Simulation summary

Crystal & Symmetry & System & Method & Volume [Å³/atom] & experiment \\
\hline
Mo4SSe7 & Cm & at 4 GPa & GFN1-xTB (tight binding) & 18.6 & - \\
NbRuSr2O6 & P4/mmm, no. 123 & -2% uniaxial strain along [110] & GGA-PBE & 12.9 & - \\
Li2PdIn & F-43m & +2% uniaxial strain along [111] & RPBE & 17.5 & - \\
ZrMo2HfSi4 & Pmm2 & at 4 GPa & WC & 15.7 & - \\
RuCo3Si4 & R3 & +0.75% biaxial strain in the (0001) plane & CHGNet 0.3.0 (machine-learned potential) & 11.5 & - \\
ordered CdS0.25Se0.25Te0.5 & R3m, no. 160 & - & Stillinger-Weber (force field) & 29.9 & - \\
WMo2NbS8 & Imm2, no. 44 & - & optB88-vdW & 18.8 & - \\
AuLiO & Fddd, no. 70 & - & PBE+D3(BJ) & 12.6 & - \\
rutile-type silicon(IV) oxide & - & - & WC & 7.9 & volume = 7.76 Å³/atom (diffraction) \\
rock-salt germanium(II) selenide & - & - & DFT-LDA & 21.0 & GeSe (Pnma): volume = 22.57 Å³/atom (diffraction) \\
ordered Mg0.5Zn0.5Se & P3m1, no. 156 & - & GGA-PBE & 25.3 & - \\
GaAlSb2 & R3m & -1.5% uniaxial strain along [11-20] & GGA-PBEsol & 28.7 & - \\
ordered PbZr0.5Ti0.5O3 & P4/mmm, no. 123 & started as Pmmm & SevenNet-l3i5 (machine-learned potential) & 13.8 & - \\
cubic indium monoarsenide & F-43m, no. 216 & +2% biaxial strain in the (001) plane & r2SCAN+D4 & 28.7 & unstrained InAs (F-43m): volume = 27.79 Å³/atom (diffraction) \\
Sn4In3Au & C2/m, no. 12 & - & GGA-PBE & 28.8 & - \\
Al2YLaO6 & P4/mmm, no. 123 & - & GGA-PBEsol & 10.4 & - \\